Computed values

* Pb5S3Se2 in I4/mmm: MACE-MPA-0 (machine-learned potential) volume per atom 28.5 Å3/atom
* Be3CuSe2Te2 in C2: GGA-PBEsol volume per atom 20.0 Å3/atom
* clinopyroxene FeLiSi2O6 in C2/c, monoclinic: SevenNet-0 (machine-learned potential) (remark: not the ground state) volume per atom 10.8 Å3/atom [experiment: volume 10.42 Å³/atom (298 K, diffraction)]
* In2AuPd2 in P4/mbm, tetragonal: MACE-MPA-0 (machine-learned potential) volume per atom 19.0 Å3/atom